First-principles data

According to PET-OMat-S (machine-learned potential), ordered Sc<sub>0.75</sub>Ga<sub>0.25</sub>N (space group Pmmm) (+1.6% biaxial strain in the (010) plane) has a cell volume per atom of 11 A^3/atom. At the HISS level, ordered PbSe<sub>0.5</sub>Te<sub>0.5</sub> (space group R3m) shows a cell volume per atom of 42 A^3/atom. According to HSE06, BaCu<sub>2</sub>InS<sub>4</sub> (space group I222) has a cell volume per atom of 22 A^3/atom. At the r2SCAN-L level, Ra2TlTaO6 (space group Fm-3m) shows a cell volume per atom of 16 A^3/atom. At the PBEsol level, Zn<sub>3</sub>In (space group I4/mmm) shows a cell volume per atom of 17 A^3/atom. According to PBEsol, MgGa2Te3Se (space group P1) has a cell volume per atom of 30 A^3/atom. At the LDA level, calcite LuBO3 (space group R-3c) shows a cell volume per atom of 11 A^3/atom. In the lab, it shows a volume of 11.31 Å³/atom (diffraction). According to PET-OMAD-S+D3(BJ) (machine-learned potential), MgLiVO<sub>4</sub> (space group Cmcm) (at 5 GPa) has a cell volume per atom of 10 A^3/atom. In experiments on MgLiVO4 (Cmcm) at ambient pressure, the volume is 10.80 Å³/atom (293 K, diffraction). According to HSE06, SrPbP (space group P4/nmm) (at 3 GPa) has a cell volume per atom of 28 A^3/atom. According to PBEsol, BeHgCd<sub>2</sub>S<sub>4</sub> (space group R3m) has a cell volume per atom of 22 A^3/atom. According to TPSS, GeCSi<sub>6</sub> (space group Pm) has a cell volume per atom of 18 A^3/atom. At the BEEF-vdW level, LiIBr2 (space group P6_3/mmc, no. 194) shows a cell volume per atom of 33 A^3/atom. At the r2SCAN level, Ga5AlP2As4 (space group R3) shows a cell volume per atom of 22 A^3/atom. At the SevenNet-l3i5 (machine-learned potential) level, fluorite-type SnO2 (space group Fm-3m) shows a cell volume per atom of 11 A^3/atom. Experimentally, SnO2 (P42/mnm) has a volume of 11.91 Å³/atom (diffraction). According to MACE-MPA-0 (machine-learned potential), RuGa2 (space group Fddd) (+0.75% biaxial strain in the (001) plane) has a cell volume per atom of 15 A^3/atom. According to r2SCAN, HfAgZnIn (space group P4mm) has a cell volume per atom of 19 A^3/atom. At the BEEF-vdW level, CrB-type SrSi shows a cell volume per atom of 28 A^3/atom. In experiments on it, the volume is 27.64 Å³/atom (diffraction). According to r2SCAN, LaPd<sub>2</sub>SbAs (space group Cmcm) has a cell volume per atom of 21 A^3/atom. According to HSE06, Sc2HfSnC (space group P4/mmm) has a cell volume per atom of 18 A^3/atom. At the PBEsol level, Co (space group Pm-3n) shows a cell volume per atom of 11 A^3/atom. Experimentally, Co (Fm-3m) has a volume of 11.17 Å³/atom (diffraction). According to PET-OMAD-S (machine-learned potential), ScBi2SbS6 (space group P1) has a cell volume per atom of 25 A^3/atom. According to rVV10, BiSc3Te6 (space group R3m) has a cell volume per atom of 32 A^3/atom. According to AM05+U, ordered Mg<sub>0.25</sub>Zn<sub>0.75</sub>Te (space group Amm2) has a cell volume per atom of 29 A^3/atom. At the GFN1-xTB (tight binding) level, B<sub>3</sub>N<sub>2</sub>As (space group P3m1) (at 8 GPa) shows a cell volume per atom of 8 A^3/atom.